Calculations on Ba6Sc3AlO12 [Amm2] with HSE06 yield a theoretical band gap of 3.2 eV.
With HSE06, we obtain for Hf4NbN4 [I4/m] a theoretical band gap of 0.0 eV.
Calculations on orthorhombic Sc2Zr6Si [Immm] with PBEsol yield a theoretical band gap of 0.0 eV.
With PBEsol, we obtain for a (110)-oriented surface of tetragonal ScY2Mg [P4/mmm] (film 7.4 angstroms in thickness) a theoretical band gap of 0.0 eV.
With HSE06, we obtain for PtAu3 [I4/mmm] a theoretical band gap of 0.0 eV.
Calculations on an ultrathin sheet of triclinic Sb2SeTe2 [P-1] (number of layers: 2) with HSE06+D3 yield a theoretical band gap of 0.8 eV. Measurements on bulk Sb2SeTe2 (R-3m) find a band gap of 0.34 eV (296 K, optical transmission).
Calculations on a (10-11)-oriented surface of hexagonal Zr2N2Se [P63/mmc] (film 9.2 angstroms in thickness) with HISS yield a theoretical band gap of 2.2 eV.
With HSE06+D3, we obtain for an ultrathin sheet of trigonal Sc2CF2 [P-3m1] (1 monolayer) a theoretical band gap of 1.9 eV.